First-principles data

GGA-PBEsol run on triclinic ScInTeS5 (space group P1) finished: formation energy = -0.7 eV per atom
r²SCAN+SOC run on trigonal TaV3Si2C2 (space group P3m1) finished: volume = 12 Å³ per atom
HSE run on Sr2AgAuO4 (space group C2/m), +1% biaxial strain in the (100) plane, other dimensions held finished: lowest optical phonon at the zone centre (negative if imaginary) = 61.99 cm⁻¹
HSE12 run on orthorhombic Co6Zn3Si2Ge (space group Cmmm), under biaxial strain of +1% in the (001) plane finished: volume = 11 Å³ per atom
MS0 run on hexagonal Ni3Sn finished: volume = 12 Å³ per atom [measured: volume = 12.89 Å³/atom (diffraction)]
HSE run on orthorhombic LaYRu2Co2B4 (space group C222) finished: calculated band gap = 0.0 eV
GGA-PBEsol run on orthorhombic Ba2Ag2Al (space group Immm) finished: formation energy = -0.2 eV per atom
EV93 run on HfTi2SnC4 (space group P3m1) (remark: doubtful) finished: mean electronic relative permittivity = 14.67, long-wavelength refractive index (mean over directions) = 3.830
vdW-DF3-opt1 run on tetragonal LiBaAs (space group P4/nmm) finished: volume = 26 Å³ per atom
r²SCAN run on hexagonal diamond silicon, uniaxial strain ∥ [0001]: +1%, transverse dimensions constant (remark: without LO-TO splitting) finished: highest zone-center phonon frequency = 510 cm⁻¹ [measured: unstrained Si (4-layer polytype, P63/mmc): highest zone-centre phonon = 516 cm⁻¹ (powder, Raman at room temperature)]
r²SCAN-L run on tetragonal BaSrMo2O8 (space group I-4m2) finished: mean electron effective mass = 1.24 electron masses
GFN1-xTB (tight binding) run on tetragonal RePd8 (space group I4/mmm) finished: volume = 16 Å³ per atom
GGA-PBEsol run on tetragonal Zn4As2IBr (space group I-4), under biaxial strain of +0.8% in the (100) plane (remark: doubtful) finished: static dielectric constant = 15
M11 run on orthorhombic BaAu2GeTe4 (space group I222) finished: calculated smallest direct gap = 4.417 eV
r²SCAN run on hexagonal HfMnGe (space group P-62m) finished: formation energy = -0.6 eV per atom
r²SCAN+D3(BJ) run on monoclinic B2S2O9 (space group C2) finished: lattice constant a = 7.772 Å, lattice constant b = 4.162 Å, density = 2.772 g/cm³, mean distance to the nearest neighbour = 1.443 Å, β of the conventional cell = 94.95 ° [measured: a = 7.76, b = 4.166, c = 8.613 Å (quoted from Logemann and Wickleder, on the paper's own axes)]